Computed values

crystal  symmetry  case  functional  average volume per atom [Å3/atom]  measured
ordered BBr1.5I1.5  Pm, no. 6  at 2 GPa  MACE-MPA-0+D3(BJ) (machine-learned potential)  31.4  -
ordered Ba0.25Ca0.75Se  P4/mmm, no. 123  -  HSE06  29.2  -
Ta2Co  I4/mcm, no. 140  +1.6% uniaxial strain along [001]  PBEsol  15.2  unstrained Ta2Co (I4/mcm): volume = 15.49 Å³/atom (diffraction)
Ge3Si6C  R3m  +1% biaxial strain in the (0001) plane  r2SCAN  19.2  -
Zr2Ta2C3  C2/m, no. 12  at 3 GPa  r2SCAN  13.5  -
LaPtIn4Ga2  P4/mmm, no. 123  -  SevenNet-0 (machine-learned potential)  23.5  -
Au6In5Bi  R32, no. 155  +1.5% uniaxial strain along [1-100]  HSE12  23.0  -
BaAgInGa2  Imm2, no. 44  -  PBEsol  23.8  -
Li5NCl2  Immm, no. 71  -  r2SCAN  15.2  -
arsenopyrite-type FeAsSe  -  -  PBEsol  15.4  -
CoNiCu  P3m1, no. 156  -  EAM (force field)  11.3  -
PbCu2GeO4  I222, no. 23  -  HSE06  13.2  -
Co9B2Ge4  I-42m  +1.5% uniaxial strain along [001]  SevenNet-0 (machine-learned potential)  10.9  -
MgZnSn2Sb4  I-4  -  r2SCAN+rVV10  32.6  -
YCuAl4Ge2  R-3m, no. 166  -  r2SCAN+SOC  18.7  -
Ba2HgAs2  Cmc2_1, no. 36  -  r2SCAN  32.9  -
Hf2Zr2CN3  P3m1, no. 156  at 3 GPa  PET-OMat-S (machine-learned potential)  12.0  -
CoPd2PtTe6  R-3, no. 148  -  PBEsol  22.3  -
Sr2RuAgZn6  C2/m, no. 12  -  PET-MAD-S 1.6 (machine-learned potential)  21.9  -
GeSn8C  R3m, no. 160  at 1.5 GPa  GFN1-xTB (tight binding)  27.4  -
LuSiO  R-3m, no. 166  -  LAK  16.6  -
Bi7PS12  Pm  -  r2SCAN+D3(BJ)  24.6  -
Ir4AgCu  Amm2, no. 38  +1.2% uniaxial strain along [010]  HSE06  14.3  -
PtNb2Se6  C2/m, no. 12  -  r2SCAN+D3(BJ)  22.0  -